* Zr$_{10}$PdPt (space group #12): PET-OMAD-S (machine-learned potential) volume 21 Å³ per atom
* C$_{10}$HgMn$_2$O$_{10}$ (space group #2), +3% equibiaxial strain in (010): rVV10 volume 16 Å³ per atom; vs experiment: unstrained C10HgMn2O10 (P-1): volume = 16.19 Å³/atom (diffraction)
* lithium selenogallate (LiGaSe$_2$) (space group #122): HSE volume 23 Å³ per atom; vs experiment: LiGaSe2 (Pna21): volume = 22.98 Å³/atom (diffraction)
* Fe$_2$CoPd$_3$ (space group #10): GGA-PBEsol volume 13 Å³ per atom
* AgGa$_2$PSe$_2$ (space group #119), +1% equibiaxial strain in (001): HSE volume 24 Å³ per atom
* spinel ZnTi$_2$O$_4$, -1% equibiaxial strain in (111): PET-MAD-S 1.6 (machine-learned potential) volume 11 Å³ per atom
* ordered IrAl$_{0.5}$Ga$_{0.5}$ (space group #225): DFT-LDA volume 13 Å³ per atom
* MoSi2-type U$_2$Mo: r²SCAN volume 19 Å³ per atom
* C31H16Br2N9 (space group P-1), at 1.5 GPa: rVV10 (remark: doubtful: the cell isn't fully relaxed) volume 11 Å³ per atom; vs experiment: C31H16Br2N9 (P-1) at ambient pressure: volume = 12.22 Å³/atom (293 K, diffraction)
* Sc$_5$RuPd$_4$ (space group #123): GGA-PBEsol volume 17 Å³ per atom
* C$_5$H$_9$F$_4$Hg$_2$NO$_2$ (space group #1): rVV10 volume 10 Å³ per atom
* Nb$_6$Cr (space group #12), +3% equibiaxial strain in (010): GFN1-xTB (tight binding) volume 18 Å³ per atom
* ErNiAs (space group #216): r²SCAN volume 18 Å³ per atom
* SnHgS2 (space group P3m1), at 2 GPa: SevenNet-l3i5 (machine-learned potential) volume 28 Å³ per atom
* NaCl-type yttrium monoantimonide: PET-MAD-S 1.6 (machine-learned potential) volume 30 Å³ per atom; vs experiment: volume = 29.28 Å³/atom (diffraction)
* Nb$_2$SbO$_7$F (space group #65): HSE volume 12 Å³ per atom
* W2Pb2S5Se3 (space group P3m1): rev-vdW-DF2 volume 22 Å³ per atom
* indium(III) arsenate (InAsO$_4$) (space group #20): MS2 (remark: doubtful: it relaxed to a cell whose proportions differ from the given one's by over 8%) volume 14 Å³ per atom
* CrSnO$_2$ (space group #194), spin-parallel state: GGA-PBEsol volume 13 Å³ per atom
* La$_3$O (space group #167): r²SCAN volume 28 Å³ per atom
* ordered OsSbTe$_{0.5}$S$_{0.5}$ (space group #2), uniaxial strain ∥ [010]: -1.2%: GGA-PBEsol volume 20 Å³ per atom
* ordered La$_2$Sn$_{0.5}$Si$_{0.5}$Ge$_2$ (space group #83): r²SCAN volume 26 Å³ per atom
* UCo$_2$ (space group #227): OFR2 (remark: doubtful) volume 13 Å³ per atom; vs experiment: volume = 14.16 Å³/atom (diffraction)
* TiNbSn$_2$As$_2$ (space group #99): PET-OMAD-S (machine-learned potential) volume 19 Å³ per atom